[GGA-PBEsol] Rb3LaIrO6 (R-3c): largest atomic moment = 1.00 μB, magnetisation = 0.00 T, lead of parallel spins over the best other order = -37 meV per magnetic atom
[r²SCAN] Al₂V₃O₈ (P4₃2₁2, tetragonal): largest atomic moment = 1.28 μB, magnetisation = 0.00 T, lead of parallel spins over the best other order = -25 meV per magnetic atom
[r²SCAN] MnFe₁₄Ga (Cmmm, orthorhombic): largest atomic moment = 3.17 μB, magnetisation = 2.41 T, size of the spin polarisation at Fermi level = 54 %, lead of parallel spins over the best other order = 10 meV per magnetic atom
[r²SCAN] La2AlRuO6 (P21/c): largest atomic moment = 0.60 μB, magnetisation = 0.10 T, lead of parallel spins over the best other order = 4 meV per magnetic atom
[r²SCAN] NaSr11B4N12 (P4/mmm) (remark: the magnetic order is undecided): largest atomic moment = 0.25 μB, magnetisation = 0.02 T, size of the spin polarisation at Fermi level = 99 %, lead of parallel spins over the best other order = 0.0 meV per magnetic atom
[r²SCAN] Fe₂Ni₃ (C2/m, monoclinic): largest atomic moment = 3.03 μB, magnetisation = 1.68 T, size of the spin polarisation at Fermi level = 59 %, lead of parallel spins over the best other order = 88 meV per magnetic atom [expt.: Fe0.4Ni0.6 (alloy, Fm-3m): saturation moment per atom = 1.5 μB (magnetisation)]
[r²SCAN+U] Ba2YFeO5 (P21/c): largest atomic moment = 3.72 μB, magnetisation = 0.00 T, lead of parallel spins over the best other order = -3 meV per magnetic atom
[r²SCAN] ThMn7Pt24 (Amm2) (remark: the magnetic order is undecided): largest atomic moment = 4.16 μB, magnetisation = 0.55 T, size of the spin polarisation at Fermi level = 1 %, lead of parallel spins over the best other order = -3 meV per magnetic atom